Simulation summary

- Al3PAs2 (space group P3m1, trigonal): PBE unit cell dimension a 4.002 Å, lattice constant c 19.60 Å, volumetric mass density 3.197 g cm⁻³, ⟨dNN⟩ 2.433 Å, shortest Al–neighbor distance in the first coordination shell 2.389 Å, distance from Al to its farthest first-shell neighbor 2.481 Å
- ordered Sn0.5Ge0.5O (space group Aem2, orthorhombic): rev-vdW-DF2 unit cell dimension a 11.59 Å, b-axis lattice constant 4.704 Å, lattice constant c 4.879 Å, volumetric mass density 5.578 g cm⁻³, ⟨dNN⟩ 1.988 Å
- ordered Sc0.75In0.25N (space group R-3m, rhombohedral), under uniaxial strain of +0.8% in the [0001] direction: PBEsol unit cell dimension a 3.202 Å, lattice constant c 31.34 Å, volumetric mass density 5.472 g cm⁻³, ⟨dNN⟩ 2.250 Å, shortest Sc–neighbor distance in the first coordination shell 2.230 Å, distance from Sc to its farthest first-shell neighbor 2.260 Å
- Ruddlesden-Popper Sr2TiO4 (space group I4/mmm), +2% biaxial strain in the (110) plane: PBE unit cell dimension a 3.940 Å, lattice constant c 12.93 Å, volumetric mass density 4.752 g cm⁻³, ⟨dNN⟩ 2.156 Å, shortest Ti–neighbor distance in the first coordination shell 1.970 Å, distance from Ti to its farthest first-shell neighbor 2.024 Å; vs lab value: unstrained Sr2TiO4 (I4/mmm): density 4.7 g/cm³; unstrained Sr2TiO4 (tetragonal Ruddlesden-Popper n=1, I4/mmm): a = 3.89, c = 12.609 Å (ceramic, powder XRD)
- zinc-blende BiGa: PBE unit cell dimension a 6.451 Å, volumetric mass density 6.895 g cm⁻³, ⟨dNN⟩ 2.793 Å
- rutile FeF2: PBE unit cell dimension a 4.725 Å, lattice constant c 3.349 Å, volumetric mass density 4.168 g cm⁻³, ⟨dNN⟩ 1.996 Å, shortest Fe–neighbor distance in the first coordination shell 1.996 Å, distance from Fe to its farthest first-shell neighbor 2.148 Å; vs lab value: a = 4.697, c = 3.309 Å (rutile), density 4.28 g/cm³ (rutile)
- Ti4WC5 (space group R-3m, rhombohedral): PBEsol unit cell dimension a 3.038 Å, lattice constant c 37.39 Å, volumetric mass density 7.256 g cm⁻³, ⟨dNN⟩ 2.146 Å, shortest W–neighbor distance in the first coordination shell 2.157 Å, distance from W to its farthest first-shell neighbor 2.157 Å
- Ca2BaF6 (space group P-3m1, trigonal), P-3m1 site ordering, fraction of unlike pairs = 33%: PBEsol unit cell dimension a 4.035 Å, lattice constant c 9.787 Å, volumetric mass density 3.989 g cm⁻³, ⟨dNN⟩ 2.354 Å
- GaAlP2 (space group P-4m2), -0.5% biaxial strain in the (001) plane: PBE unit cell dimension a 3.876 Å, lattice constant c 5.524 Å, volumetric mass density 3.174 g cm⁻³, ⟨dNN⟩ 2.378 Å, shortest P–neighbor distance in the first coordination shell 2.376 Å, distance from P to its farthest first-shell neighbor 2.383 Å
- hexagonal NiTe: PBEsol unit cell dimension a 3.972 Å, lattice constant c 5.180 Å, volumetric mass density 8.741 g cm⁻³, ⟨dNN⟩ 2.612 Å, shortest Te–neighbor distance in the first coordination shell 2.634 Å, distance from Te to its farthest first-shell neighbor 2.634 Å; vs lab value: a = 3.965, c = 5.358 Å (NiAs type, 298 K), density 8.08 g/cm³ (NiAs type, powder, pycnometry)
- Sn5MnTi5 (space group Immm, orthorhombic): PBE unit cell dimension a 5.745 Å, b-axis lattice constant 9.117 Å, lattice constant c 16.47 Å
- hcp Tc (space group P63/mmc), at 10 GPa: PBEsol unit cell dimension a 2.697 Å, lattice constant c 4.310 Å, volumetric mass density 11.98 g cm⁻³, ⟨dNN⟩ 2.659 Å, shortest Tc–neighbor distance in the first coordination shell 2.659 Å, distance from Tc to its farthest first-shell neighbor 2.697 Å; vs lab value: Tc (P63/mmc) at ambient pressure: density 11.5 g/cm³ (at STP); Tc (hcp, A3, P63/mmc) at ambient pressure: a = 2.738, c = 4.394 Å (293 K)